DFT results

Formula & Functional & Calculated smallest direct gap [eV] & experimental value \\
\hline
low-cristobalite gallium phosphate & HSE06@PBE & 6.509 & GaPO4 (P3121): band gap 7.1 eV \\